r²SCAN run on Ga5N3PAs [No. 44] finished: formation energy from the elements = -0.34 eV/atom
PET-OMat-S (machine-learned potential) run on Ca3CoC4 [C2/m], +1% biaxial strain in the (100) plane, other dimensions held (remark: doubtful: it relaxed to a cell whose proportions differ from the given one's by over 8%) finished: lowest q = 0 optical phonon frequency ν_opt (minus sign if imaginary) = 99.61 cm-1
r²SCAN run on HfSn2 [No. 63] finished: lowest q = 0 optical phonon frequency ν_opt (minus sign if imaginary) = 57.68 cm-1
HSE06 run on chalcopyrite CuAlSe2 [No. 122], +2% biaxial strain in the (100) plane, other dimensions held finished: computed min. direct gap = 2.109 eV; vs expt.: unstrained CuAlSe2 (I-42d): band gap = 2.67 eV (direct)
HSE06 run on LaSc4P4As [Imm2] finished: mean atomic volume = 20.9 Å³ per atom
r2SCAN+rVV10 run on GeBi2Se4 [No. 160] (remark: without LO-TO splitting) finished: highest optical phonon frequency at Γ = 204 cm-1
r²SCAN run on LaYCN2O2 [P3m1] (remark: without LO-TO splitting) finished: highest optical phonon frequency at Γ = 2113 cm-1
r²SCAN run on BeMg4S3Te2 [No. 160] finished: lowest q = 0 optical phonon frequency ν_opt (minus sign if imaginary) = 25.22 cm-1
HSE12 run on Na2MnSnSe4 [I-4] finished: maximum local spin moment = 4.455 Bohr magnetons
SevenNet-0 (machine-learned potential) run on SrSnF6 [No. 225] finished: formation energy from the elements = -3.05 eV/atom
PBEsol run on K2BaW2O8 [No. 166] finished: bulk elastic modulus = 38 GPa
r²SCAN run on cubic spinel Zn2SiO4 finished: mean atomic volume = 9.6 Å³ per atom; vs expt.: Zn2SiO4 (R-3): volume = 12.46 Å³/atom (diffraction)
HSE06 run on PbFCl-type SrFBr finished: computed min. direct gap = 6.405 eV
LDA run on orthorhombic CsPbBr3 [Pnma] finished: mean atomic volume = 34.2 Å³ per atom; vs expt.: volume = 39.66 Å³/atom (293 K, diffraction)
HISS run on Ga5P3Sb2 [R3m] finished: computed min. direct gap = 0.590 eV, hole effective mass (harmonic mean over directions) = 0.201 m₀
PET-MAD-S 1.6 (machine-learned potential) run on Sc2HfRu3Si3 [No. 38] finished: VRH shear modulus G = 100.6 GPa, E_VRH = 250.3 GPa, Poisson's ratio from the Hill-averaged bulk and shear moduli = 0.244, polycrystalline P-wave velocity = 6.152 km/s, shear sound speed (polycrystalline) = 3.580 km/s, Debye temperature ΘD from the average sound velocity = 475.1 K
r²SCAN run on K2CaGeO4 [I-4] finished: mean atomic volume = 17.4 Å³ per atom
AM05 run on Co3Al [Fm-3m] finished: density of states N(E) averaged over approximately EF ± 0.2 eV = 1.258 states/eV per atom, avg. Fermi velocity vF = 2.055 10⁵ m/s, DOS spin polarization near EF = -65.56 %, maximum local spin moment = 1.641 Bohr magnetons
r²SCAN run on CsK4CuO2Se [No. 123], +1.5% uniaxial strain along [001], other dimensions held finished: computed energy gap = 1.40 eV
r²SCAN run on SrCu [R-3m] finished: formation energy from the elements = -0.08 eV/atom
rVV10 run on Pb5SnS5Te [No. 156] finished: lowest q = 0 optical phonon frequency ν_opt (minus sign if imaginary) = 20.61 cm-1
HSE06 run on SrSc2O4 [No. 40], +1% biaxial strain in the (010) plane, other dimensions held finished: computed energy gap = 4.91 eV
TM run on SrO [No. 194], started as wurtzite finished: ΔE relative to the B1 phase = 111.8 meV per atom
r²SCAN run on Al7P2As2Sb3 [I-4m2] (remark: without LO-TO splitting) finished: highest optical phonon frequency at Γ = 421 cm-1